DFT results

[r2SCAN meta-GGA] monoclinic Pt6BBi2 (#12): reflectance at a wavelength of 450 nm = 60 %, reflectance at a wavelength of 550 nm = 61 %, reflectance at a wavelength of 633 nm = 59 %, reflectance at a wavelength of 650 nm = 59 %
[r2SCAN meta-GGA] monoclinic KB5O9H2 (#14): volume per atom = 11.0 Å3/atom [lab value: volume = 10.90 Å³/atom (100 K, diffraction)]
[r2SCAN meta-GGA] trigonal Ga2Rb2As2O7 (#164): electron effective mass for density of states calculations = 2.9 mₑ, NC (300 K) = 1.2e+20 cm⁻³, energy difference between the first and second conduction bands = 0.69 eV, hole effective mass mh* = 7.4 mₑ, density of states effective mass of holes = 23 mₑ, effective density of states in the valence band at 300 K = 2.7e+21 cm⁻³
[r2SCAN+rVV10] monoclinic Rb12O5F2 (#12): energy above the convex hull = 54 meV/atom, cohesive energy of the solid = 2.81 eV per atom, calculated density = 3.91 g/cm^3